Simulation summary

According to EAM (force field), CoAl2 in I4/mmm (remark: doubtful: it relaxed to a cell whose proportions differ from the given one's by over 8%) has a C11 of 41.93 GPa, a C12 of 81.02 GPa, a C13 of 66.77 GPa, a C33 of 152.9 GPa and a C44 of 35.65 GPa.
According to CHGNet 0.3.0 (machine-learned potential), TiVO4 in I-4m2 has a C11 of 182.9 GPa, a C12 of 212.8 GPa, a C13 of 119.0 GPa, a C33 of 153.8 GPa and a C44 of 27.34 GPa.
At the DFT (PBE) level, trigonal SnZnSSe in P3m1, trigonal shows a C11 of 75.51 GPa, a C12 of 27.52 GPa, a C13 of 4.10 GPa, a C33 of 10.46 GPa and a C44 of -3.72 GPa.
According to PBE+D3(BJ), trigonal Zn₂PCl in P3m1, trigonal (remark: doubtful) has a C11 of 67.32 GPa, a C12 of 80.58 GPa, a C13 of 12.17 GPa, a C33 of 44.19 GPa and a C44 of 7.48 GPa.
According to DFT (PBE), rhombohedral scandium aluminum oxide ScAlO₃ in R3̄c, rhombohedral (remark: doubtful: the cell is unstable against strain in DFT) has a C11 of 216.0 GPa, a C12 of 352.2 GPa, a C13 of 82.40 GPa, a C33 of 298.8 GPa and a C44 of 94.97 GPa.
According to MACE-MPA-0 (machine-learned potential), rhombohedral lithium bismuth oxide LiBiO₃ in R3̄, rhombohedral has a C11 of 149.6 GPa, a C12 of 69.44 GPa, a C13 of 13.41 GPa, a C33 of 71.82 GPa, a C44 of 0.66 GPa and a maximum zone-centre phonon frequency ω_max of the modelled cell of 557.8 cm^-1.
At the DFT (PBE) level, VAg3 in Pm-3m shows a C11 of 111.2 GPa, a C12 of 85.11 GPa, a C44 of 46.48 GPa, a Voigt-Reuss-Hill Poisson ratio ν_VRH of 0.364, a vL (polycrystal) of 3.856 km s⁻¹ and a polycrystalline transverse sound velocity of 1.783 km s⁻¹.
Measurements on InSb (F-43m) find a C11 of 67.2 GPa (ZnS type, single crystal, adiabatic) and a C12 of 36.5 GPa (single crystal, 298 K, adiabatic). According to DFT-LDA, zinc-blende InSb in F-43m (remark: doubtful) has a C11 of 64.27 GPa and a C12 of 39.96 GPa.
According to RPBE, hexagonal rubidium zinc bromide RbZnBr₃ in P6₃/mmc, hexagonal has a C11 of 25.80 GPa, a C12 of 10.69 GPa, a C13 of 6.29 GPa, a C33 of 37.50 GPa, a C44 of -0.39 GPa and a maximum zone-centre phonon frequency ω_max of the modelled cell of 176.3 cm^-1.
At the DFT (PBE) level, rhombohedral yttrium aluminum oxide YAlO₃ in R3̄c, rhombohedral (remark: doubtful: the cell is unstable against strain in DFT) shows a C11 of 248.6 GPa, a C12 of 266.8 GPa, a C13 of 84.75 GPa, a C33 of 348.7 GPa and a C44 of 110.9 GPa.
In the lab, GaP (F-43m) shows a C11 of 140 GPa, a C12 of 62.03 GPa (zinc blende, 300 K), a Poisson's ratio of 0.305 (298 K) and a longitudinal speed of sound of 6.33 km/s. According to DFT (PBEsol), 3C-GaP (remark: doubtful) has a C11 of 134.4 GPa, a C12 of 60.05 GPa, a Voigt-Reuss-Hill Poisson ratio ν_VRH of 0.241 and a vL (polycrystal) of 6.114 km s⁻¹.
At the MACE-MPA-0 (machine-learned potential) level, rhombohedral calcium indium aluminum oxide CaInAlO₄ in R3m, rhombohedral (remark: doubtful: the cell is unstable against strain in DFT) shows a C11 of 179.8 GPa, a C12 of 101.9 GPa, a C13 of 100.9 GPa, a C33 of 244.6 GPa and a C44 of -5.83 GPa.